## In$_{4}$SbSe$_{3}$ (I4/mmm), (001) biaxial strain, ε = -1%
r²SCAN results
volume: 26 Å3/atom

## Sr2MgO2I2 (C2/m)
r²SCAN results
volume: 25 Å3/atom

## ordered In$_{0.2}$Al$_{0.8}$P$_{0.8}$Sb$_{0.2}$ (R3m)
GGA-PBEsol results
volume: 23 Å3/atom

## KVO$_{2}$ (C2/m)
PET-OMat-S (machine-learned potential) results
volume: 13 Å3/atom

## GdScCu$_{4}$ (Pmna)
SevenNet-l3i5 (machine-learned potential) results
volume: 17 Å3/atom

## KLaI$_{4}$ (P4/mmm)
LAK results
volume: 44 Å3/atom

## RuAgF$_{6}$ (R-3), ε_[0001] = +2.4%, uniaxial
r²SCAN results
volume: 14 Å3/atom

## ordered In$_{0.8}$Ga$_{0.2}$As$_{0.2}$Sb$_{0.8}$ (Imm2), (001) biaxial strain, ε = +1.6%
PET-OMat-S (machine-learned potential) results
volume: 34 Å3/atom

## Ag$_{9}$Cu (C2/m), 8 GPa
EAM (force field) results
volume: 16 Å3/atom

## Pd$_{3}$Pb$_{4}$ (C2/m)
SevenNet-0 (machine-learned potential) results
volume: 24 Å3/atom

## VRuIrSi$_{3}$ (Pmm2)
r²SCAN results
volume: 15 Å3/atom

## CuS$_{2}$C$_{2}$O$_{6}$F$_{6}$ (P-1), ε_[010] = -1%, uniaxial
SevenNet-0+D3(BJ) (machine-learned potential) results
volume: 13 Å3/atom
experimental value: unstrained CuS2C2O6F6 (P-1): volume = 13.02 Å³/atom (diffraction)

## Sr$_{4}$TiCoO$_{8}$ (Cmmm), 12 GPa
r²SCAN results
remark: doubtful: the cells may be in different spin or electronic states, so their differences needn't come from the stated change
volume: 12 Å3/atom

## CdZn5Te6 (P3m1)
GGA-PBEsol results
volume: 29 Å3/atom

## CrSn (P212121)
r²SCAN results
volume: 20 Å3/atom

## CSe (Pnma), 1 GPa
r2SCAN+rVV10 results
volume: 23 Å3/atom